According to LDA, GaInSe₂ (space group #160) (uniaxial strain ε = +4.5% along [1-100]) has a lowest optical phonon at the zone centre (negative if imaginary) of 46.34 cm⁻¹. According to WC, MoSi₂C₃ (space group #156) (+1.5% (0001) biaxial strain, out-of-plane dimension fixed) has a density of states within about 0.4 eV of the Fermi level of 0.350 states/eV per atom, an energy relative to the unstrained cell of 8.047 meV/atom and a mean in-plane stress, positive in tension of 7.404 GPa. According to HSE06@PBE, AlB₂N₃ (space group #8) has a calculated smallest direct gap of 4.648 eV. According to GGA-PBEsol, TiZr₂HfO₈ (space group #21) (uniaxial strain ε = -1% along [100]) has a calculated band gap of 3.07 eV. According to B3LYP, Zn2SiGeN4 (space group Pc) has a calculated smallest direct gap of 4.679 eV. At the PET-OMAD-S (machine-learned potential) level, C15 Mo₂Zr (space group #227) (uniaxial strain ε = -1.6% along [110]) shows an energy relative to the unstrained cell of 1.746 meV/atom and a uniaxial stress, positive in tension of -1.936 GPa. According to EAM (force field), AuPd (space group #139) has an energy relative to the P4/nmm order of -9.439 meV/atom. When HgS (P3121) is measured, the formation enthalpy is -58.2 kJ/mol (298 K, red form). At the PET-OMat-S (machine-learned potential) level, HgS (space group #194) (remark: doubtful: it includes the strain energy of another functional's geometry) shows an energy of formation of 0.14 eV per atom. At the GGA-PBE level, a nanosheet of SnI₂ (at the lattice parameters of GeI₂) shows a lowest optical phonon at the zone centre (negative if imaginary) of 69.62 cm⁻¹. According to GGA-PBE, orthorhombic SnSrO₃ (space group #62) has a hole mass (harmonic mean over directions) of 2.032 m_e. At the GGA-PBE level, Al₂LuYO₆ (space group #164) shows an elastic Debye temperature of 562.5 K. According to CHGNet 0.3.0 (machine-learned potential), Mn₃MgLi₂O₈ (space group #166) (-2.4% (0001) biaxial strain, out-of-plane dimension fixed) has an energy relative to the unstrained cell of 9.516 meV/atom and a mean in-plane stress, positive in tension of -6.597 GPa. At the GGA-PBE level, SnPtZr (space group #216) shows a Poisson's ratio (Hill average) of 0.296, a longitudinal speed of sound in a polycrystal of 4.624 km/s, a transverse speed of sound in a polycrystal of 2.490 km/s and an elastic Debye temperature of 296.1 K. At the GGA-PBEsol level, Ga₃Sc₂BiN₆ (space group #156) shows a density of 7.372 g/cm³, a mean distance to the nearest neighbour of 2.199 Å, a lattice constant a of 3.154 Å, a lattice constant c of 15.48 Å and a mean distance from the Bi site to its 6 nearest neighbours of 2.486 Å. According to MACE-MPA-0 (machine-learned potential), LiBiHf2O6 (space group I-42m) (remark: without LO-TO splitting) has a top optical phonon of 799 cm⁻¹. According to GGA-PBE, WVSi₂ (space group #47) has a volume of 13.7 Å³ per atom. At the MACE-MPA-0 (machine-learned potential) level, CoCrSeTe (space group #156) shows an energy of formation of -0.12 eV per atom. According to rev-vdW-DF2, B₆N₅P (space group #155) has a lattice constant a of 4.574 Å, a lattice constant c of 19.82 Å, a density of 2.301 g/cm³ and a mean distance to the nearest neighbour of 1.501 Å. As measured, unstrained RuAl (Pm-3m) has a Poisson's ratio of 0.28 (polycrystal, experimental column of Table 8). According to GGA-PBE, B2 RuAl (space group Pm-3m) (on the lattice of RuGa) has an elastic constant C44 of 115.3 GPa, a Poisson's ratio (Hill average) of 0.272, a longitudinal speed of sound in a polycrystal of 6.406 km/s, a transverse speed of sound in a polycrystal of 3.583 km/s and an elastic Debye temperature of 494.0 K. At the HSE06@PBE level, CsPbI3 (space group I4/mcm) (+1.2% uniaxial strain along [100]) shows a calculated smallest direct gap of 1.835 eV. According to r²SCAN, NbTa5IrPt (space group Pmm2) (+1% biaxial strain in the (100) plane) has a calculated band gap of 0.00 eV. At the GGA-PBEsol level, Mg₆SeTe₅ (space group #65) (ε_biax = +2.4% in the (001) plane) shows an energy relative to the unstrained cell of 9.024 meV/atom and a mean in-plane stress, positive in tension of 2.278 GPa. At the MACE-MPA-0 (machine-learned potential) level, K₃PCl₆ (space group #225) shows a shear modulus (Hill average) of 4.78 GPa, a Young's modulus (Hill average) of 13.13 GPa, an elastic constant C11 of 38.77 GPa, an elastic constant C12 of 6.22 GPa, an elastic constant C44 of 1.41 GPa and a Poisson's ratio (Hill average) of 0.372. At the PBE+rVV10L level, PbSiN₂ (space group #156) (ε_biax = -0.5% in the (0001) plane) shows a calculated band gap of 0.79 eV. Measurements on unstrained NiCl2 (R-3m) find a = 3.48 Å. Measurements on unstrained NiCl2 (hexagonal, R-3m) find a density of 3.55 g/cm³ (298 K). At the PBE+D3(BJ) level, CdCl2-type NiCl2 (space group R-3m) (-1.5% biaxial strain in the (0001) plane) shows a lattice constant a of 3.397 Å, a lattice constant c of 17.25 Å, a density of 3.746 g/cm³, a mean distance to the nearest neighbour of 2.371 Å, a shortest distance from Ni to its first shell of neighbours of 2.371 Å and a longest distance from Ni to its first shell of neighbours of 2.371 Å. According to rSCAN, PdCu₂H₂ (space group #139) (at the lattice parameters of Li₂PdH₂) has a density of states within about 0.2 eV of the Fermi level of 0.207 states/eV per atom. According to r²SCAN, quartz-type BPO₄ (space group #152) (remark: doubtful: it includes the strain energy of another functional's geometry) has an energy of formation of -2.50 eV per atom. According to GGA-PBE, InMo₃Se₃ (space group #176) (uniaxial strain ε = +3% along [11-20]) has a volume of 23.3 Å³ per atom. In experiments on unstrained TiBaS3 (quasi-1D hexagonal, P63cm), the band gap is 0.28 eV (optical absorption). According to GGA-PBEsol, TiBaS₃ (space group #156) (at the lattice parameters of BaHfS₃) has a calculated band gap of 0.79 eV. At the PET-OMat-S (machine-learned potential) level, VCd₂AsO₇ (space group #12) shows a volume of 14.7 Å³ per atom. At the GGA-PBE level, O3-ScNaO₂ ([0001] axis strained by +2.4%, remaining dimensions unchanged) shows an energy relative to the unstrained cell of 3.253 meV/atom and a uniaxial stress, positive in tension of 3.873 GPa. At the PBE+U level, V₂Fe₂O₇ (space group #43) shows a volume of 14.0 Å³ per atom.